Calculated properties

At the r2SCAN meta-GGA level, Bi3NF6 (Pbcm) shows a mean atomic volume of 15.4 Å^3/atom.
According to r2SCAN meta-GGA, LaAu2(SO4)4 (C2/m) has a mean atomic volume of 14.9 Å^3/atom.
At the r2SCAN meta-GGA level, Gd2Si2O7 (P41212) shows a mean atomic volume of 12.6 Å^3/atom. In the lab, Gd2Si2O7 (P-1) shows a volume of 12.29 Å³/atom (diffraction).
At the r2SCAN meta-GGA level, SrBe2N2 (I4/mcm) shows a mean atomic volume of 11.8 Å^3/atom. Measurements on SrBe2N2 (I4/mcm) find a volume of 11.93 Å³/atom (diffraction).
At the r2SCAN+U level, ZnSnVF6 (P-31c) shows a mean atomic volume of 14.3 Å^3/atom.
At the r2SCAN meta-GGA level, LaTiSbO6 (P312) shows a mean atomic volume of 13.6 Å^3/atom.
According to r2SCAN+U, BaCo(SeO3)2 (Pnma) has a mean atomic volume of 15.1 Å^3/atom.
According to r2SCAN+U, Rb2NaTiF6 (Immm) has a mean atomic volume of 15.4 Å^3/atom.
According to r2SCAN meta-GGA, alpha-Li3BN2 has a mean atomic volume of 9.3 Å^3/atom. Experimentally, it has a volume of 9.45 Å³/atom (diffraction).
According to r2SCAN meta-GGA, CaMo2O7 (P21) has a mean atomic volume of 18.5 Å^3/atom.
At the r2SCAN+U level, FePO4 (Pna21) shows a mean atomic volume of 15.8 Å^3/atom. In the lab, FePO4 (P3121) shows a volume of 13.62 Å³/atom (173 K, diffraction).
At the r2SCAN+rVV10 level, KPrTe2 (R-3m) shows a mean atomic volume of 37.4 Å^3/atom. Measurements on it find a volume of 37.21 Å³/atom (diffraction).
At the r2SCAN meta-GGA level, PrY3S6 (P21/m) shows a mean atomic volume of 23.9 Å^3/atom.
At the r2SCAN+rVV10 level, AgMg2InSe4 (Cm) shows a mean atomic volume of 26.7 Å^3/atom.
According to r2SCAN meta-GGA, Ba3GeO5 (R3m) has a mean atomic volume of 19.3 Å^3/atom.
At the r2SCAN+rVV10 level, Sr5P4 (Cmce) shows a mean atomic volume of 27.6 Å^3/atom.
According to r2SCAN meta-GGA, NdAlH6 (R-3m) has a mean atomic volume of 9.2 Å^3/atom.
According to r2SCAN+U, Ag2MnF8 (C2/m) has a mean atomic volume of 13.1 Å^3/atom.
At the r2SCAN meta-GGA level, AuInGeS3 (Cmcm) shows a mean atomic volume of 21.6 Å^3/atom.
At the r2SCAN+U level, CaZnNiF6 (P42nm) shows a mean atomic volume of 12.7 Å^3/atom.
At the r2SCAN+U level, LaCu3Co4O12 (Im-3) shows a mean atomic volume of 9.2 Å^3/atom.
According to r2SCAN+rVV10, Sr5CaTe6 (C2/m) has a mean atomic volume of 36.2 Å^3/atom.
At the r2SCAN meta-GGA level, PbSO3 (P21/m) shows a mean atomic volume of 14.7 Å^3/atom. When it is measured, the volume is 14.77 Å³/atom (diffraction).
At the r2SCAN meta-GGA level, Al2GeO5 (Pnnm) shows a mean atomic volume of 11.3 Å^3/atom.
At the r2SCAN meta-GGA level, Al3CrS6 (R3) shows a mean atomic volume of 17.7 Å^3/atom.
At the r2SCAN+U level, harmunite (CaFe2O4) shows a mean atomic volume of 10.7 Å^3/atom.
At the r2SCAN meta-GGA level, AgAu2O4 (I41/a) shows a mean atomic volume of 13.0 Å^3/atom.
According to r2SCAN+rVV10, CsLaZnTe3 (Cmcm) has a mean atomic volume of 38.2 Å^3/atom. In the lab, it shows a volume of 37.97 Å³/atom (153 K, diffraction).
At the r2SCAN+U level, BaFe2F7 (P-1) shows a mean atomic volume of 13.5 Å^3/atom.
At the r2SCAN meta-GGA level, Sr2NiN2 (I4/mmm) shows a mean atomic volume of 18.1 Å^3/atom.
At the r2SCAN+U level, BaV(PO4)2 (C2/m) shows a mean atomic volume of 13.6 Å^3/atom.
At the r2SCAN meta-GGA level, ZnCr2Se4 (Fd-3m) shows a mean atomic volume of 20.9 Å^3/atom.